Simulation summary

Formula & Symmetry & Method & Result & experiment \\
\hline
CoNi & I4₁/amd & PBEsol & density of states within about 0.4 eV of the Fermi level 1.149 states/eV per atom; spin polarisation near the Fermi level -68.07 %; largest spin moment on one atom 1.708 μB & CoNi (alloy, Fm-3m): ordered moment 1.8 μB (for Co, neutron diffuse scattering) \\
Ba3SrNb2O9 & P-3m1 & HISS & theoretical widest gap near the Fermi level 5.333 eV; theoretical gap between filled and empty levels 5.333 eV & - \\